Calculated properties

compound & space group & system & measured & functional & volume [Å³/atom] \\
\hline
AlP & P6$_3$cm & - & - & r2SCAN & 31.0 \\
CaLa2Sb2 & P4/mbm & - & - & r2SCAN+rVV10 & 32.2 \\
Cs2PdAuI5 & P4/mmm & - & - & r2SCAN & 41.6 \\
K2CdO2 & Pbcn & - & volume = 19.20 Å³/atom (diffraction) & r2SCAN+rVV10 & 18.7 \\
RhCu12Ga3 & P4/mmm & - & - & r2SCAN & 12.1 \\
BaCe2Ir5 & R-3m & no spin & - & r2SCAN & 25.9 \\
LaScSe2S & Pnma & - & - & r2SCAN & 24.9 \\
BaPbHf2O6 & R3 & - & - & r2SCAN & 14.4 \\
LiMnPd$_{14}$S$_{16}$ & C2 & - & - & r2SCAN & 17.6 \\
BiAs$_2$P$_7$ & P2$_1$/c & - & - & HSE06 & 29.0 \\
BaSrSc$_6$Ti$_2$Os$_6$Sb$_2$ & P4mm & - & - & r2SCAN & 21.2 \\
LiSr$_6$La$_2$V$_3$O$_{16}$ & Cm & - & - & r2SCAN+U & 13.2 \\
Zr3N4 & R-3m & - & Zr3N4 (I-43d): volume = 10.94 Å³/atom (diffraction) & PBEsol & 12.0 \\
PbMnO$_3$ & P6$_3$mc & - & - & r2SCAN+U & 13.8 \\
Ni$_3$GaTe$_2$ & P6$_3$/mmc & - & - & r2SCAN & 18.7 \\
NiCu$_4$Ge & P4/nmm & - & - & r2SCAN & 11.8 \\
Ti4Si2C3 & P-3m1 & - & - & r2SCAN & 12.0 \\
NiMo$_{17}$S$_{36}$ & Amm2 & spin-unpolarized & - & HSE06+D3 & 16.6 \\
PtSe4 & P21/c & - & - & r2SCAN+D4 & 23.0 \\
Tl(IO$_3$)(SeO$_4$) & P-1 & - & - & r2SCAN+rVV10 & 15.9 \\
IrPd$_2$Pb$_6$ & I4/mcm & - & - & r2SCAN & 23.2 \\
CsCo$_3$PtO$_8$ & P6$_3$/mmc & - & - & r2SCAN & 15.9 \\
VW$_8$ & I4/mmm & - & - & r2SCAN & 15.6 \\
Cs$_4$KTiWO$_3$F$_9$ & Pm & - & - & r2SCAN & 19.9 \\